Simulation summary

HfZr2CN2 (space group Immm) was studied in DFT-r2SCAN, where its average volume per atom equals 12.2 Å3/atom. Within AM05, cubic barium tin oxide (space group Pm-3m) is found to have an average volume per atom of 14.4 Å3/atom. Measurements on it find a volume of 13.87 Å³/atom (diffraction). Within DFT-r2SCAN, ordered In0.8Ga0.2P0.2As0.8 (space group Imm2) is found to have an average volume per atom of 26.7 Å3/atom. TiHfO4 (space group I41/a) was studied in HSE06+BSE, where its binding energy of the first direct exciton equals 0.638 eV, its spectral position of the lowest-energy bright exciton equals 4.612 eV and its n(589 nm) with excitonic effects equals 2.361. In the lab, TiHfO4 (orthorhombic, Pbcn) shows a refractive index of 2.2 (film, at 550 nm, annealed, XPS Hf:Ti 0.38:0.62). CaF2-type PtGa2 (uniaxial strain ε = +1% along [001]) was studied in SevenNet-0 (machine-learned potential), where its energy relative to the unstrained structure equals -0.137 meV/atom and its stress along the uniaxial loading direction (positive for tension) equals -0.192 GPa. Within SevenNet-0 (machine-learned potential), Mg2Sc6NO (space group Fm-3m) is found to have an average volume per atom of 18.1 Å3/atom. Within optB88-vdW, WMoVCrC2 (space group P4mm) is found to have a near-Fermi-level density of states (DOS, window half-width ≈ 0.2 eV) of 0.487 states/eV per atom. V4InC2As (space group P-6m2) was studied in WC, where its formation energy per atom equals -0.51 eV atom⁻¹. Within PET-OMAD-S (machine-learned potential), ordered ScSe0.75S0.25 (space group Pm-3m) is found to have an average volume per atom of 19.0 Å3/atom. NbBTe (space group R-3m) was studied in r2SCAN+D3(BJ)-ATM, where its near-Fermi-level density of states (DOS, window half-width ≈ 0.2 eV) equals 0.182 states/eV per atom. InPO4 (indium(III) phosphate) (space group I41/amd) was studied in DFT-PBEsol, where its B0 equals 150 GPa. In experiments on InPO4 (Cmcm), the bulk modulus is 97 GPa (powder, synchrotron XRD in a diamond anvil cell). Within DFT-HSE06, ordered AlP0.25As0.5Sb0.25 (space group Pmm2) is found to have a computed band gap Eg of 1.32 eV. Co3PtN (space group Pm-3m) (+2% biaxial strain in the (001) plane, other dimensions held) was studied in DFT (LDA), where its net magnetization equals 1.04 μB per atom. Within AM05, Ca2AuSb (space group P4/mmm) is found to have an average volume per atom of 25.5 Å3/atom. Within GAM, ordered RbCd0.5Zn0.5F3 (space group Fm-3m) is found to have a static dielectric constant of 9.2. Within r2SCAN+SOC, RbLiBr2 (space group Immm) (-0.75% uniaxial strain along [100]) is found to have a computed direct band gap of 4.833 eV.